Compound, Space group, Case, Functional, Result, measured
ordered LuAl0.5Ga0.5B4 (010), Amm2, t_film = 13.8 Å, optB86b-vdW, density of states within about 0.2 eV of the Fermi energy 0.270 states/eV per atom, -
B2 HfRu (110), Pm-3m, t_film = 9.1 Å, GGA-PBEsol, work function φ 4.49 eV, -
InAu2Bi, P-6m2, -, GGA-PBEsol, density of states within about 0.4 eV of the Fermi energy 0.363 states/eV per atom; arithmetic mean of the Voigt and Reuss shear moduli 17.88 GPa; Young's modulus (Voigt–Reuss–Hill average) 50.26 GPa; c11 102.7 GPa; c12 85.83 GPa; c13 67.71 GPa, -
C54 titanium disilicide, -, -, GGA-PBEsol, lattice parameter a 4.767 angstrom; b-axis lattice constant 8.186 angstrom; c-axis length 8.514 angstrom, "a = 4.8, b = 8.27, c = 8.55 Å (quoted from Rosenkranz and Frommeyer, on the paper's own axes)"
SnC3O8, C2, "Al incorporated on the C sublattice (Al_C) (site 1 of 2), substituted fraction x = 1/6", GGA-PBEsol, lattice parameter a 6.051 angstrom; b-axis lattice constant 6.256 angstrom; c-axis length 6.439 angstrom; avg. dopant–NN distance (4 neighbors) 1.816 angstrom; per-atom volume change ΔV/V_0 6.195 %, -
VNbO4 (110), I4_1md, t_film = 4.7 Å, SevenNet-0 (machine-learned potential), E_surf 0.76 J/m2, -
Fe2TeS3, Pm, -, GGA-PBEsol, enthalpy of mixing ΔH_mix from the Pnnm end members FeTe2 and FeS2 103.3 meV per atom, -
Ca3SiO, Imma, -, LDA, calculated band gap E_g 0.00 eV, "band gap 0.87 eV (powder, diffuse reflectance)"
PtPdSi2, Pmc2_1, -, vdW-DF, density of states within about 0.2 eV of the Fermi energy 0.251 states/eV per atom, -
LaScSi (100), I4/mmm, t_film = 8.7 Å, WC, work function φ 2.13 eV, -
In2AlGaP4, Cm, "(010) surface, 4.0 Å film", PBE0@PBE, calculated smallest direct gap 3.569 eV, -
yttrium tantalate (YTaO4), I-4m2, -, r²SCAN, lattice parameter a 3.994 angstrom; c-axis length 11.10 angstrom, -